According to r²SCAN, HfSrSe3 (P-1, #2) (remark: without LO-TO splitting) has a top optical phonon of 224 cm-1. According to SG4, Zn6InZr2 (P6/mmm, #191) (remark: without LO-TO splitting) has a top optical phonon of 229 cm-1. According to r²SCAN, B2NP (P3m1, #156) ((10-10)-plane biaxial strain: +2%) (remark: without LO-TO splitting) has a top optical phonon of 927 cm-1. At the HISS level, Ga2Na2TeSe3 (C2, #5) (remark: without LO-TO splitting) shows a top optical phonon of 258 cm-1. According to PBEsol, Zr2CAs (R3m, #160) (remark: without LO-TO splitting) has a top optical phonon of 521 cm-1. At the r²SCAN+D3(BJ) level, ZnMg3S2Se2 (R3m, #160) (remark: without LO-TO splitting) shows a top optical phonon of 394 cm-1. At the MACE-MPA-0+D3(BJ) (machine-learned potential) level, BiCaBaPO6 (R3, #146) (remark: without LO-TO splitting) shows a top optical phonon of 705 cm-1. At the r²SCAN+D4 level, Ba4PoTe3 (Pm-3m, #221) (remark: without LO-TO splitting) shows a top optical phonon of 100 cm-1. According to SevenNet-0 (machine-learned potential), Sn2GeSi (Pmm2, #25) (remark: doubtful: it relaxed to a cell whose proportions differ from the given one's by over 8%; without LO-TO splitting) has a top optical phonon of 340 cm-1. At the SevenNet-l3i5 (machine-learned potential) level, SnPbSeS (Pmm2, #25) (+3% (100) biaxial strain, out-of-plane dimension fixed) (remark: without LO-TO splitting) shows a top optical phonon of 202 cm-1. According to LDA, YRhTe (F-43m) (remark: without LO-TO splitting) has a top optical phonon of 195 cm-1. At the r²SCAN level, CaO2 (Immm) (at 10 GPa) (remark: without LO-TO splitting) shows a top optical phonon of 943 cm-1. According to PET-OMAD-S+D3(BJ) (machine-learned potential), TiAg4Se4 (I-42m, #121) (remark: without LO-TO splitting) has a top optical phonon of 304 cm-1. At the PBEsol level, Zn2CdMgO4 (Cmmm, #65) (remark: without LO-TO splitting) shows a top optical phonon of 542 cm-1. According to r²SCAN, Pb4SiGe3 (P3m1, #156) ((10-10)-plane biaxial strain: -1.5%) (remark: without LO-TO splitting) has a top optical phonon of 341 cm-1. According to PET-OMat-S (machine-learned potential), SnSc2Mg (P4/mmm, #123) (remark: without LO-TO splitting) has a top optical phonon of 260 cm-1. According to MACE-MPA-0 (machine-learned potential), CuZnHgBO4 (I-4) (remark: without LO-TO splitting) has a top optical phonon of 799 cm-1. According to AM05, GaCu2Mg (P4/mmm, #123) (+3.6% [100]/[001] shear strain) (remark: without LO-TO splitting) has a top optical phonon of 316 cm-1. According to r²SCAN, CdZn3Te4 (R3m) (remark: without LO-TO splitting) has a top optical phonon of 192 cm-1. At the PBEsol level, Mg2GeSe4 (I-42m, #121) (remark: without LO-TO splitting) shows a top optical phonon of 287 cm-1. According to PBEsol, AlAg2 (C2/m, #12) (remark: without LO-TO splitting) has a top optical phonon of 252 cm-1. At the rev-vdW-DF2 level, NS (P21/c, #14) (remark: without LO-TO splitting) shows a top optical phonon of 903 cm-1. According to WC, TlNaSe2 (P-6m2, #187) (remark: without LO-TO splitting) has a top optical phonon of 182 cm-1. According to PET-OMat-S+D3(BJ) (machine-learned potential), V2O5 (P-1, #2) (under uniaxial strain of +2% in the [100] direction) (remark: without LO-TO splitting) has a top optical phonon of 988 cm-1. Measurements on unstrained V2O5 (Pmmn) find a highest zone-centre phonon of 992 cm⁻¹ (Raman spectroscopy).